Computed values

According to r2SCAN+SOC, monoclinic Ru2Ta2CN (space group Pm, no. 6) has a volume of 12.6 Å³/atom. At the r2SCAN level, CsRbPb2F6 (space group Pm) shows a volume of 23.6 Å³/atom. At the LDA level, Cu3TaSe2Te2 (space group Cmm2) shows a volume of 22.6 Å³/atom. According to r2SCAN, trigonal Ti-Ta-W compound Ti2TaW3 (space group P3m1, no. 156) has a volume of 16.3 Å³/atom. According to vdW-DF2, rhombohedral ordered Mg0.2Cd0.8Se0.4Te0.6 (space group R3m, no. 160) has a volume of 35.8 Å³/atom. According to HSE06, LaCuIn2Si (space group Imm2) has a volume of 22.1 Å³/atom. According to GFN1-xTB (tight binding), hexagonal InP (indium phosphide) (space group P-6m2, no. 187) has a volume of 20.8 Å³/atom. Measurements on InP (F-43m) find a volume of 25.41 Å³/atom (diffraction). According to PET-OMat-S (machine-learned potential), wurtzite BeTe (-0.75% (11-20) biaxial strain) has a volume of 22.5 Å³/atom. According to PET-OMat-S+D3(BJ) (machine-learned potential), monoclinic Li3BrICl (space group Cc, no. 9) has a volume of 24.4 Å³/atom. According to HSE06, rhombohedral AgAlSe2 (silver aluminum selenide) (space group R-3m, no. 166) has a volume of 23.3 Å³/atom. Experimentally, AgAlSe2 (I-42d) has a volume of 23.83 Å³/atom (diffraction). At the PBEsol level, orthorhombic Ga4In2PtPdLa2 (space group C222, no. 21) shows a volume of 20.4 Å³/atom. At the HSE06 level, triclinic ordered BaHf0.5Zr0.5SiO5 (space group P-1, no. 2) shows a volume of 14.3 Å³/atom.